DFT results

CsTaWN4 in P-3m1 by r2SCAN+rVV10 => E_f -0.84 eV atom⁻¹
TaWCN in Pmm2 by r2SCAN => E_f -0.73 eV atom⁻¹
ScFe2Si2 in I4/mmm by r2SCAN => E_f -0.54 eV atom⁻¹
alpha-GeSe by r2SCAN+rVV10 => E_f -0.21 eV atom⁻¹; vs experiment: formation enthalpy -50.3 kJ/mol, or -0.26066 eV/atom (298.15 K)
Ta27C26O in Fm-3m, ISPIN = 1 by r2SCAN => E_f -0.73 eV atom⁻¹
Cu2SnS3 in Cc by r2SCAN+rVV10 => E_f -0.43 eV atom⁻¹; vs experiment: formation enthalpy -263.8 kJ/mol, or -0.4557 eV/atom (powder, measured enthalpy of 2CuS + SnS reaction)
MgWOsZn in F-43m by r2SCAN => E_f 0.08 eV atom⁻¹
GaPaSe4 in P4/nbm by r2SCAN => E_f -1.11 eV atom⁻¹
Ni3Sb in P-4m2 by r2SCAN => E_f -0.01 eV atom⁻¹; vs experiment: Ni3Sb (δ, Pmmn): formation enthalpy -75.3 kJ/mol
Er5TlGa2 in I4/mcm by r2SCAN => E_f -0.57 eV atom⁻¹
Ba4Cu3ReO12 in I4/mmm by r2SCAN+U => E_f -1.93 eV atom⁻¹
RbHf2Ta5Bi in P4/nmm, ISPIN = 1 by r2SCAN+rVV10 => E_f -0.09 eV atom⁻¹